| Formula | Symmetry | Case | Method | Remark | Calculated band-gap energy [eV] | observed |
|---|---|---|---|---|---|---|
| BaMg2Ge2 | - | (100) film, about 9 Å thick, with Al for the outermost Mg | DFT-HSE06 | - | 0.0 | - |
| AgNi4Nb | F-43m | - | DFT (LDA) | - | 0.0 | - |
| SnNiPdTi | F-43m | (1 1 0) surface plane, 8.8 Å slab | DFT-r2SCAN | - | 0.0 | - |
| InGaTe3 | P21/c | (001) surface, 5.5 Å film | DFT-HSE06 | - | 2.2 | - |
| Mo2Sb3 | C2/m | - | DFT-HSE06 | - | 0.0 | - |
| AgCuAlInTe4 | I-4 | - | GW (G₀W₀@HSE06) | - | 1.1 | - |
| chalcopyrite copper aluminium disulphide | - | - | DFT-HSE06 | - | 3.2 | band gap = 3.4 eV |
| GaAl3As2Sb2 | P3m1 | (11-20) surface, 8.3 Å film | DFT (LDA) | - | 1.3 | - |
| Ti2HfC2N | I4mm | (1 1 0) surface plane, 6.6 Å slab | r2SCAN+SOC | - | 0.0 | - |
| NpSe3 | P21/m | - | HSE06+D3(BJ) | doubtful | 0.9 | - |
| GeO2 | C2/m | (110) surface, 11.3 Å film | DFT-HSE06 | - | 3.5 | bulk GeO2 (rutile, P42/mnm): band gap = 4.68 eV (10 K, optical absorption) |
| CuDyOSe | P4/nmm | - | DFT-HSE06 | not the ground state; doubtful | 2.5 | - |
| CaCo2P2 | - | (100) film, about 8 Å thick (on the ordered crystal's own axes), with Ba for the outermost Ca | DFT-HSE06 | - | 0.0 | - |
| ordered W0.75Mo0.25C | Imm2 | (1 0 0) surface plane, 7.2 Å slab | DFT-HSE06 | - | 0.0 | - |
| Sc3CF3 | R-3 | two-dimensional structure, 1L | TM | - | 0.0 | - |
| ordered Cd0.75Zn0.25S0.75Se0.25 | Cm | - | optB88-vdW | - | 0.8 | - |